* Ba2RuTaO6 (#123): SCAN calculated bandgap energy 0.0 eV
* rutile TiO2 (P42/mnm): HSEsol calculated bandgap energy 3.3 eV [experiment: band gap = 3.02 eV (rutile)]
* BN (F-43m): PET-OMat-S (machine-learned potential) (remark: doubtful: it includes the strain energy of another functional's geometry) energy relative to wurtzite -26.69 meV/atom
* TiInN2 (#12): MACE-MPA-0 (machine-learned potential) isotropic shear modulus μ (Hill approximation) 74.95 GPa, E_Hill 198.3 GPa
* PtMoSe2Te2 (P3m1): DFT-PBEsol (remark: doubtful: it includes the strain energy of another functional's geometry) heat of formation -0.1 eV per atom
* D024 HfPd3 (#194): PET-OMat-S (machine-learned potential) mean atomic volume 16 A^3/atom [experiment: volume = 15.57 Å³/atom (diffraction)]
* LuTaO4 (I-4m2): DFT-PBEsol elastic stiffness c13 128.0 GPa, elastic stiffness c33 195.7 GPa, elastic stiffness c44 11.57 GPa, Poisson's ratio from the Hill-averaged bulk and shear moduli 0.404
* Ta3WC4 (#221): MACE-MPA-0 (machine-learned potential) heat of formation -0.4 eV per atom